Computed values

antiperovskite Li3SeH, +1% (111) biaxial strain, out-of-plane dimension fixed; HSE06; theoretical minimum direct band gap 4.966 eV; E_strained − E_unstrained 0.778 meV atom⁻¹; average in-plane stress (tensile positive) 1.143 GPa
Ni2In-type BaF2, at a pressure of 8 GPa; HSE06; theoretical minimum direct band gap 8.056 eV; hole effective mass mh* harmonically averaged over directions 2.037 m_e; median optical excitation energy 15.55 eV [measured: BaF2 (Fm-3m) at ambient pressure: smallest direct gap 11.0 eV (far-UV reflectance)]